Calculated properties

- CaTi2O4 [Cmcm]: TASK DOS near EF (about ±0.4 eV) 0.397 states/eV per atom
- NpB2C [R-3m], neutral C on the B site, simulation box of 24 atoms: DFT (LDA) DOS near EF (about ±0.4 eV) 1.332 states/eV per atom, spin polarisation near the Fermi level 66.14 %, total spin magnetic moment of the cell 18.34 μ_B, largest single-site spin moment (m_max) 2.772 μ_B
- Cd2SnSiAs4 [I-42m], Ga substituting for Cd, on 1 of 8 sublattice sites: DFT-r2SCAN DOS near EF (about ±0.4 eV) 0.135 states/eV per atom
- Sc5Hf3N8 [R-3m], F substituting for N (next to 2 Hf and 4 Sc), on 1 of 16 sublattice sites: DFT-r2SCAN DOS near EF (about ±0.4 eV) 0.236 states/eV per atom
- Mo8P5 [Pm]: DFT-PBEsol DOS near EF (about ±0.4 eV) 0.555 states/eV per atom
- CrPt6Sb [P4/mmm]: DFT-HSE06 DOS near EF (about ±0.4 eV) 0.378 states/eV per atom, spin polarisation near the Fermi level 1.35 %, largest single-site spin moment (m_max) 3.448 μ_B
- CaGa3Al [I4mm], Cd substituting for Al, on 1 of 9 sublattice sites: DFT-r2SCAN DOS near EF (about ±0.4 eV) 0.232 states/eV per atom
- CrMoB2 [Amm2]: DFT (LDA) DOS near EF (about ±0.4 eV) 0.634 states/eV per atom
- tricobalt boride (Co3B) [Pnma]: DFT-r2SCAN DOS near EF (about ±0.4 eV) 0.829 states/eV per atom, spin polarisation near the Fermi level -64.47 %, largest single-site spin moment (m_max) 1.481 μ_B; vs measured: ordered moment = 1.116 μB (for Co, saturation magnetization)
- NbV7B8 [C2]: DFT-HSE06 DOS near EF (about ±0.4 eV) 0.256 states/eV per atom, energy relative to the composition-weighted average of VB and NbB in their I41/amd forms 35.52 meV/atom
- Y2AuIn8 [P4/mmm], neutral Y interstitial, 33-atom cell: DFT-HSE06 DOS near EF (about ±0.4 eV) 0.362 states/eV per atom
- NbMn8Ru3 [P3m1], neutral Nb-on-Mn antisite (site 1 of 4), 36-atom cell: DFT-PBEsol DOS near EF (about ±0.4 eV) 1.072 states/eV per atom
- La3NiCu3 [C2/m]: DFT-PBEsol DOS near EF (about ±0.4 eV) 0.763 states/eV per atom, Voigt–Reuss–Hill shear modulus 17.96 GPa, polycrystalline Young's modulus (Hill) 49.01 GPa, Poisson's ratio νH in the Hill approximation 0.364, longitudinal wave velocity of the polycrystalline aggregate 3.401 km/s, transverse wave speed cT in a polycrystalline solid 1.571 km/s
- VRh3 [Pm-3m], Ti substituting for vanadium, 25% Ti substitution: DFT-PBEsol DOS near EF (about ±0.4 eV) 0.708 states/eV per atom
- Zr3Ni4Ge2Si2 [C2/m]: DFT (LDA) DOS near EF (about ±0.4 eV) 0.419 states/eV per atom
- Fe2Pt5Pd5 [C2/m], Au substituting for Pt (next to 2 Fe, 7 Pd and 3 Pt), on 1 of 15 sublattice sites: DFT-PBEsol DOS near EF (about ±0.4 eV) 0.964 states/eV per atom, spin polarisation near the Fermi level -12.19 %, total spin magnetic moment of the cell 26.56 μ_B, largest single-site spin moment (m_max) 3.252 μ_B